Computed values

| formula | symmetry | system | functional | remark | result | measured |
|---|---|---|---|---|---|---|
| Pt<sub>3</sub>In | Pm-3m | using the Ag<sub>3</sub>In cell parameters | PBEsol | without LO-TO splitting | highest Γ-point phonon frequency 136 1/cm | - |
| Pt<sub>2</sub>Co<sub>3</sub>Ni<sub>3</sub> | P4mm | - | PBEsol | - | cell volume per atom 12 Å³ per atom | - |
| Pb2ZrTiO6 | Pmm2 | -2.25% biaxial strain in the (001) plane | PBEsol | - | strain-induced change in total energy 6.594 meV per atom; ⟨σ<sub>∥</sub>⟩ (tension positive) -3.065 GPa | - |
| SrPd<sub>2</sub>As<sub>2</sub> | I4/mmm | 4 GPa | PBE | - | calculated band gap 0.0 eV | SrPd2As2 (I4/mmm) at ambient pressure: band gap = 0 eV (a metal, no gap) |
| VSn<sub>3</sub>O<sub>8</sub> | P2 | - | PBEsol | - | net magnetic moment μ 0.1 μB per atom | - |
| ordered GaSe<sub>0.25</sub>S<sub>0.75</sub> | P3m1 | -1.2% [1-100] uniaxial strain | HSE06@PBE | - | calculated lowest direct band-gap energy E<sub>dir</sub> 2.265 eV | - |
| Ag3Cu2NiSn2 | Amm2 | -1.5% biaxial strain in the (010) plane | PBEsol | - | mean density of states in a window of roughly ±0.2 eV centred on E<sub>F</sub> 0.408 states/eV per atom; strain-induced change in total energy 2.954 meV per atom; ⟨σ<sub>∥</sub>⟩ (tension positive) -1.926 GPa | - |
| ilmenite-type manganese metastannate | - | under biaxial strain of +3% in the (0001) plane | MACE-MPA-0 (machine-learned potential) | - | strain-induced change in total energy 21.59 meV per atom; ⟨σ<sub>∥</sub>⟩ (tension positive) 9.073 GPa | - |
| GaSbTe<sub>3</sub> | Immm | - | PBE | - | ρ 6.331 g/cm3; average nearest-neighbor distance 3.029 angstrom; lattice parameter a 4.336 angstrom; length of lattice vector b 6.154 angstrom; c-axis length 22.58 angstrom; mean bond length between the Ga site and its 6 nearest neighbours 3.060 angstrom | - |
| CdSnO<sub>2</sub> | P4mm | - | PBEsol0 | - | calculated lowest direct band-gap energy E<sub>dir</sub> 2.244 eV | - |
| V<sub>2</sub>Cu<sub>5</sub>O<sub>6</sub> | P1 | - | PBE+U | - | lattice parameter a 5.329 angstrom; length of lattice vector b 5.341 angstrom; c-axis length 5.792 angstrom | - |
| SiGeN<sub>2</sub>O | P2<sub>1</sub> | under biaxial strain of +2% in the (100) plane | LDA | - | calculated band gap 3.5 eV | - |
| MnCdCl4 | - | two-dimensional crystal, in the MgCdCl4 lattice | vdW-DF | - | maximum local spin moment 4.666 Bohr magnetons | - |
| ordered Mg<sub>0.2</sub>Cd<sub>0.8</sub>O | P6<sub>3</sub>mc | sheared by +3.6% between the [11-20] and [0001] axes | optB88-vdW | doubtful: so small a gap may close between the k-points | calculated band gap 0.0 eV | - |
| VSe (vanadium monoselenide) | P6<sub>3</sub>/mmc | using the NiSe cell parameters | SCAN | - | net magnetic moment μ 1.1 μB per atom | - |
| ordered TlIn<sub>0.5</sub>Ga<sub>0.5</sub>Se<sub>2</sub> | I-42m | +3% [001] uniaxial strain | PBE | - | calculated band gap 0.8 eV | - |